Simulation summary

When Pb2CGe (space group R3m) (+1.5% uniaxial strain along [0001]) is calculated with PBEsol, the average volume per atom is 24.9 A^3/atom.
When BeSiSb2 (space group Amm2) is calculated with TM, the average volume per atom is 24.0 A^3/atom.
We ran WC on Nb3Mo3PbGe (space group R3) and found that its average volume per atom is 16.9 A^3/atom.
Experiment gives unstrained SnO2 (P42/mnm) a volume of 11.92 Å³/atom (diffraction). When rutile SnO2 (space group P4_2/mnm) (-0.75% biaxial strain in the (100) plane) is calculated with rigid-ion Morse (force field), the average volume per atom is 11.9 A^3/atom.
We ran r2SCAN on Hf5ZrSe8 (space group P1) (+0.5% uniaxial strain along [001]) and found that its average volume per atom is 22.0 A^3/atom.
In experiments on AgAlS2 (I-42d), the volume is 20.80 Å³/atom (diffraction). We ran PBEsol on chalcopyrite AgAlS2 and found that its average volume per atom is 20.7 A^3/atom.
As measured, unstrained Cu2CdGeS4 (Pmn21) has a volume of 19.85 Å³/atom (diffraction). When orthorhombic Cu2CdGeS4 (+0.8% uniaxial strain along [001]) is calculated with PBEsol, the average volume per atom is 19.5 A^3/atom.
As measured, unstrained Cu2CoSnS4 (I-42m) has a volume of 19.63 Å³/atom (diffraction). We ran PBEsol on Cu2CoSnS4 (space group Fmm2) (-3% uniaxial strain along [010]) and found that its average volume per atom is 18.4 A^3/atom.
In experiments on Cr2B (I4/mcm) at ambient pressure, the volume is 9.67 Å³/atom (diffraction). When CuAl2-type Cr2B (at 3 GPa) is calculated with LDA, the average volume per atom is 8.8 A^3/atom.
We ran PET-OMat-S (machine-learned potential) on HfZr2TiN2 (space group Amm2) and found that its average volume per atom is 15.1 A^3/atom.
When LiGaSnSe4 (space group Aem2) is calculated with r2SCAN, the average volume per atom is 26.6 A^3/atom.
As measured, unstrained U3Si (I4/mcm) has a volume of 19.77 Å³/atom (diffraction). We ran PET-MAD-S 1.6 (machine-learned potential) on tetragonal U3Si (+3.6% biaxial strain in the (100) plane) and found that its average volume per atom is 19.7 A^3/atom.